Computed values

Task: estimate the SevenNet-0 (machine-learned potential) result for Y₃Ru₂Ni (P4/mmm) (biaxially strained by +2% in the (110) plane) (remark: without LO-TO splitting).
Answer: highest phonon wavenumber at q = 0 (without LO–TO splitting) 188 cm⁻¹

Task: estimate the DFT-r2SCAN result for Sc₃InAl₂N₆ (P3m1) (remark: without LO-TO splitting).
Answer: highest phonon wavenumber at q = 0 (without LO–TO splitting) 724 cm⁻¹

Q: What does DFT-r2SCAN give for Ta₂Li (P2₁/m) (P = 10 GPa) (remark: without LO-TO splitting)?
A: The highest phonon wavenumber at q = 0 (without LO–TO splitting) is 483 cm⁻¹.

Task: estimate the DFT-PBEsol result for ordered GeS₀.₅Se₀.₅ (R3̄m) (remark: without LO-TO splitting).
Answer: highest phonon wavenumber at q = 0 (without LO–TO splitting) 199 cm⁻¹

Task: estimate the DFT-HSE06 result for cassiterite (SnO₂) (uniaxial ε_[110] = +1.6%, ε_⊥ = 0) (remark: without LO-TO splitting).
Answer: highest phonon wavenumber at q = 0 (without LO–TO splitting) 759 cm⁻¹
Experiment gives unstrained SnO2 (rutile, P42/mnm) a highest zone-centre phonon of 777 cm⁻¹ (single crystal, B2g mode).

Q: What does DFT-r2SCAN give for Pt8Ag (I4/mmm) (remark: without LO-TO splitting)?
A: The highest phonon wavenumber at q = 0 (without LO–TO splitting) is 190 cm⁻¹.

Q: What does DFT-HSE06 give for HfMoNiSi2 (I-4m2) (on the lattice of HfCoNiSi2) (remark: without LO-TO splitting)?
A: The highest phonon wavenumber at q = 0 (without LO–TO splitting) is 587 cm⁻¹.

Q: What does DFT-PBEsol give for CaAg₅ (F4̄3m) (remark: without LO-TO splitting)?
A: The highest phonon wavenumber at q = 0 (without LO–TO splitting) is 252 cm⁻¹.

Q: What does DFT-PBEsol give for CaRuO₄ (I4₁/a) (biaxially strained by +1% in the (001) plane) (remark: without LO-TO splitting)?
A: The highest phonon wavenumber at q = 0 (without LO–TO splitting) is 815 cm⁻¹.

Q: What does DFT-PBEsol give for Al₃N₂P (I4̄m2) (remark: without LO-TO splitting)?
A: The highest phonon wavenumber at q = 0 (without LO–TO splitting) is 645 cm⁻¹.

Task: estimate the DFT-r2SCAN result for Au₂HPS₄ (P1) (remark: without LO-TO splitting).
Answer: highest phonon wavenumber at q = 0 (without LO–TO splitting) 2609 cm⁻¹

Q: What does DFT-HSE06 give for ordered Si₀.₅Sn₀.₅ (P6₃mc) (remark: without LO-TO splitting)?
A: The highest phonon wavenumber at q = 0 (without LO–TO splitting) is 360 cm⁻¹.

Q: What does DFT-PBEsol give for CuGaSe₂ (P3m1) (remark: without LO-TO splitting)?
A: The highest phonon wavenumber at q = 0 (without LO–TO splitting) is 268 cm⁻¹.
Experimentally, CuGaSe2 (chalcopyrite, I-42d) has a highest zone-centre phonon of 273 cm⁻¹ (single crystal, E mode, Raman).

Q: What does DFT-r2SCAN give for ZrMo₂O₈ (Pmn2₁) (uniaxial ε_[010] = +2%, ε_⊥ = 0) (remark: without LO-TO splitting)?
A: The highest phonon wavenumber at q = 0 (without LO–TO splitting) is 1013 cm⁻¹.

Q: What does DFT-r2SCAN give for monoclinic BaCO₃ (remark: without LO-TO splitting)?
A: The highest phonon wavenumber at q = 0 (without LO–TO splitting) is 1442 cm⁻¹.
Experimentally, BaCO3 (Pnma) has a highest zone-centre phonon of 1520 cm⁻¹ (unpolarised Raman).

Q: What does SevenNet-l3i5 (machine-learned potential) give for YZn2Ga2 (I4/mmm) (at 1.5 GPa) (remark: without LO-TO splitting)?
A: The highest phonon wavenumber at q = 0 (without LO–TO splitting) is 246 cm⁻¹.